First-principles data

At the LDA level, the (112̄0) surface plane of InAl₄N₂P₃ in R3m (3.6 Å thick film) shows an E_vac − E_CBM of 3.88 eV.
At the r²SCAN+SOC level, the (110) surface plane of Ti₂Mo₂Rh in I4/mmm (6.6 Å thick film) shows an electron work function of 4.46 eV.
According to r2SCAN, N substituting for O (site 1 of 8) in HfNb2TiO8 in Pm (1 in 16) has a density of states N(E) averaged over approximately EF ± 0.4 eV of 0.213 states/eV per atom.
According to EAM (force field), Co₅Ni₄Ag₃ in Cm has a Voigt–Reuss–Hill shear modulus of 37.25 GPa, a VRH-averaged elastic modulus E of 102.3 GPa, a max. Γ phonon freq. (computed cell) of 285.8 cm^-1, a Poisson's ratio from the Hill-averaged bulk and shear moduli of 0.373, a polycrystalline P-wave velocity of 4.467 km s⁻¹ and a polycrystalline transverse sound velocity of 2.011 km s⁻¹.
According to r²SCAN+D3(BJ), Sb incorporated on the Zn sublattice in Cd₃ZnSSe₃ in Amm2 (1 of 4 replaced) has a substitution energy of 3.09 eV.
According to HSE06, Ti₃Fe₅RuSi₂Ge in Cm has a cell volume per atom of 11.7 Å³ per atom.
At the HSE03 level, a neutral Co monovacancy in CoCuAl₃ in R3m (35-atom supercell) shows a density of states N(E) averaged over approximately EF ± 0.4 eV of 0.334 states/eV per atom, a degree of spin polarisation around EF of -15.23 %, a total spin magnetic moment of the cell of 10.96 μ_B and a largest single-site spin moment (m_max) of 1.831 μ_B.
At the r2SCAN level, Pt incorporated on the Al sublattice in 2H-AgAlO₂ (12.5% Pt substitution) shows a lattice constant a of 2.909 Å, a c-axis length of 12.44 Å, a mean distance between the dopant and its 6 nearest neighbours of 2.037 Å and a lattice volume change on a per-atom basis of 3.502 %.
At the PBEsol level, NbNiSi2 in P4/nmm shows a frequency of the lowest Γ-point optical mode (negative values denote imaginary frequencies) of 151.8 cm^-1.
At the N12 level, RuFeP₄ in P2/m (remark: doubtful: the gap is so narrow that the bands may be inverted) shows an electron effective mass of 1.30 m_0.
According to PBEsol, Mn substituting for Cu in Ti4Cu2O in Fd-3m (1 in 8) has a lattice constant a of 11.29 Å, a mean distance between the dopant and its 12 nearest neighbours of 2.681 Å and a lattice volume change on a per-atom basis of -0.323 %.
According to r²SCAN+D3(BJ), NiSe in R-3m has a lattice constant a of 3.670 Å and a c-axis length of 18.10 Å.
At the PBEsol level, Cd₂Hg₃S₂Se₃ in Cm shows a ΔEf of -0.34 eV/atom.
At the PET-OMAD-S+D3(BJ) (machine-learned potential) level, As incorporated on the Cu sublattice in roquesite (CuInS₂) (1 of 8 replaced) shows a substitution energy of 2.32 eV.
At the vdW-DF2 level, the (110) surface plane of RuCo₄Ni in Amm2 (6.4 Å thick film) shows a net spin moment of 1.31 μ_B/atom.
At the MACE-MPA-0 (machine-learned potential) level, Hf₂Ir in I4/mmm shows a cell volume per atom of 18.9 Å³ per atom.
At the HSE06 level, a slab cut parallel to the (112̄0) plane of SrPdSb (about 9 Å thick, orientation given in the ordered crystal's axes, with phosphorus in place of the outermost antimony) shows a computed electronic band gap of 0.00 eV.
At the HLE16 level, the (112̄0) surface plane of InAl₄P₄As in R3m (7.9 Å thick film) shows an E_vac − E_CBM of 4.66 eV.
According to r2SCAN, Br incorporated on the S sublattice (site 4 of 4) in ZrMoS₄ in P3̄m1 (1 of 32 replaced) (remark: doubtful: it includes the strain energy of another functional's geometry) has a substitution energy of 0.79 eV.
Measurements on Ga2Te5 (I4/m) find a smallest direct gap of 1.36 eV (film, optical absorption corrected for scattering). According to HSE06, Ni incorporated on the Ga sublattice in Ga₂Te₅ in I4/m (1 of 8 replaced) (remark: doubtful) has a computed largest eigenvalue gap in the neighborhood of the Fermi level of 0.476 eV.
According to EV93, a neutral Ti vacancy in TiNb2Ru4Al in R-3m (32-atom cell) has a density of states N(E) averaged over approximately EF ± 0.4 eV of 0.230 states/eV per atom.
At the r2SCAN level, Mg incorporated on the Sc sublattice (15-fold site) in Sc₅Si₃ in P6₃/mcm (1 of 20 replaced) shows a substitution energy of 1.14 eV.
According to MVS, SrCaBi2O6 in R3 (remark: doubtful) has a harmonic average of the effective mass of holes over crystal directions of 1.197 m_0.
According to HSE06, B substituting for P in MnP-type WP in Pnma (1 in 16) has a substitution energy of 1.06 eV.